DFT results

PbZrO3 (P4mm) (on the lattice of PbTiO3) was studied in PBEsol (remark: doubtful; without LO-TO splitting), where its highest Γ-point phonon frequency equals 698 cm-1.
When ScN (Fm-3m) is measured, the highest zone-centre phonon is 340.7 cm⁻¹ (film, spectroscopic ellipsometry). B1 scandium mononitride (biaxially strained by -2.25% in the (001) plane) was studied in PBE (remark: without LO-TO splitting), where its highest Γ-point phonon frequency equals 360 cm-1.
Within PET-OMat-S (machine-learned potential), Cu2BiBr (P-6m2) (remark: without LO-TO splitting) is found to have a highest Γ-point phonon frequency of 128 cm-1.
When BP (zinc blende, F-43m) at ambient pressure is measured, the highest zone-centre phonon is 794 cm⁻¹ (300 K, Raman scattering). wurtzite BP (P63mc) (at 5 GPa) was studied in PET-MAD-S 1.6 (machine-learned potential) (remark: without LO-TO splitting), where its highest Γ-point phonon frequency equals 835 cm-1.
Within PBEsol, Li2SnN2 (P-3m1) (+1.12% shear strain between [0001] and [1-100]) (remark: without LO-TO splitting) is found to have a highest Γ-point phonon frequency of 573 cm-1.
Co3In2Te2 (R-3m) was studied in PET-OMat-S (machine-learned potential) (remark: without LO-TO splitting), where its highest Γ-point phonon frequency equals 314 cm-1.
Experimentally, AgGaSe2 (I-42d) has a highest zone-centre phonon of 254.8 cm⁻¹ (Raman scattering). chalcopyrite silver gallium diselenide (I$\bar{4}$2d) was studied in CHGNet 0.3.0 (machine-learned potential) (remark: without LO-TO splitting), where its highest Γ-point phonon frequency equals 166 cm-1.
Within MACE-MPA-0 (machine-learned potential), the iron indium oxide FeInO$_{3}$ (R32) (remark: not the ground state; without LO-TO splitting) is found to have a highest Γ-point phonon frequency of 566 cm-1.